Computed values

Crystal & Space group & System & Functional & Result & experiment \\
\hline
SrMnO₃ & Pm3̄m & - & PBEsol & a 3.773 Å; theoretical density 5.889 g/cm3; avg. NN distance rNN 2.043 Å & a = 3.806 Å (room-temperature powder XRD) \\
Ga3P2As & P3m1 & - & PBEsol & a 3.896 Å; lattice constant c 9.546 Å; theoretical density 4.580 g/cm3; avg. NN distance rNN 2.367 Å & - \\
Ge₄SnSiN₈ & R3m & (0001)-plane biaxial strain: -1% & PBEsol & a 5.794 Å; lattice constant c 14.51 Å; theoretical density 6.488 g/cm3; avg. NN distance rNN 1.890 Å; smallest first-neighbour distance of silicon 1.792 Å; longest Si bond length in the first coordination shell 1.891 Å & - \\
Eu₂Mn₁₂P₇ & P6̄ & - & PBE+U & a 9.387 Å; lattice constant c 3.626 Å & - \\
PbZrO3 & Cmcm & +0.8% uniaxial strain along [100] & r²SCAN & a 8.275 Å; unit-cell edge length b 8.299 Å; lattice constant c 8.292 Å; theoretical density 8.082 g/cm3; avg. NN distance rNN 2.194 Å; smallest first-neighbour distance of lead 2.493 Å & unstrained PbZrO3 (Pbam): density 8.3 g/cm³ \\
SnGe3SeTe3 & Cm & +2% biaxial strain in the (001) plane & PBE & a 14.49 Å; unit-cell edge length b 4.316 Å; lattice constant c 7.543 Å; theoretical density 5.746 g/cm3; avg. NN distance rNN 2.842 Å; smallest first-neighbour distance of tellurium 2.854 Å & - \\
In₂GeSiO₇ & Cm & (001)-plane biaxial strain: +0.8% & PBEsol & a 6.653 Å; unit-cell edge length b 8.840 Å; lattice constant c 4.816 Å; theoretical density 5.311 g/cm3; avg. NN distance rNN 1.765 Å; smallest first-neighbour distance of oxygen 1.616 Å & - \\
Mg2SnSiO6 & R3 & +1.2% uniaxial strain along [0001] & PBE & a 5.077 Å; lattice constant c 13.95 Å; theoretical density 4.662 g/cm3; avg. NN distance rNN 1.901 Å; smallest first-neighbour distance of tin 2.042 Å; longest Sn bond length in the first coordination shell 2.136 Å & - \\
PdAu & R3̄m & +2.4% uniaxial strain parallel to [11̄00] & PBE & a 2.926 Å; lattice constant c 13.88 Å; theoretical density 14.95 g/cm3; avg. NN distance rNN 2.851 Å; smallest first-neighbour distance of palladium 2.851 Å; longest Pd bond length in the first coordination shell 2.926 Å & - \\
Sn₂Ge₃Si₇ & Cm & +3% uniaxial strain parallel to [001] & r²SCAN & a 20.90 Å; unit-cell edge length b 3.932 Å; lattice constant c 6.793 Å; theoretical density 3.879 g/cm3; avg. NN distance rNN 2.435 Å; smallest first-neighbour distance of silicon 2.381 Å & - \\
TiWCN & R3m & - & r²SCAN & a 3.046 Å; lattice constant c 15.07 Å; theoretical density 10.60 g/cm3; avg. NN distance rNN 2.129 Å; smallest first-neighbour distance of carbon 2.092 Å; longest C bond length in the first coordination shell 2.125 Å & - \\
ordered Si₃.₅Ge₀.₅C₃ & R3m & 1.5 GPa & rev-vdW-DF2 & a 3.059 Å; lattice constant c 61.47 Å; theoretical density 3.412 g/cm3; avg. NN distance rNN 1.924 Å; smallest first-neighbour distance of germanium 2.501 Å; longest Ge bond length in the first coordination shell 2.501 Å & - \\
Na₂Ge₂Br₃I₃ & Pmmm & 1.5 GPa & PBE & a 5.328 Å; unit-cell edge length b 5.581 Å; lattice constant c 11.70 Å; theoretical density 3.874 g/cm3; avg. NN distance rNN 2.959 Å; average Na-site bond length (12 nearest neighbors) 3.957 Å & - \\
HfZr₂CN₂ & C2/m & (001)-plane biaxial strain: -0.5% & PBEsol & a 16.71 Å; unit-cell edge length b 3.220 Å; lattice constant c 5.622 Å; theoretical density 9.332 g/cm3; avg. NN distance rNN 2.261 Å; smallest first-neighbour distance of hafnium 2.243 Å & - \\
Ga₆AsSb₅ & Cm & - & r²SCAN & a 18.61 Å; unit-cell edge length b 4.291 Å; lattice constant c 8.582 Å; theoretical density 5.488 g/cm3; avg. NN distance rNN 2.589 Å; cell angle beta (conventional cell) 103.3 degrees & - \\
Li6O2ClBr & P4/mmm & +2.4% uniaxial strain along [001] & PBE & a 3.911 Å; lattice constant c 8.065 Å; theoretical density 2.543 g/cm3; avg. NN distance rNN 2.130 Å; smallest first-neighbour distance of lithium 1.956 Å; longest Li bond length in the first coordination shell 2.062 Å & - \\